DFT results

We ran GGA-PBEsol on BiSbO4 (space group Cmmm) (under biaxial strain of +1.6% in the (001) plane) and found that its V/N is 14.6 Å^3/atom. In experiments on unstrained BiSbO4 (C2/c), the volume is 12.86 Å³/atom (293 K, diffraction).

When Ba2NaReO6 (barium sodium rhenium oxide) (space group Fm-3m) is calculated with GGA-PBE, the computed VBM–CBM gap is 1.88 eV.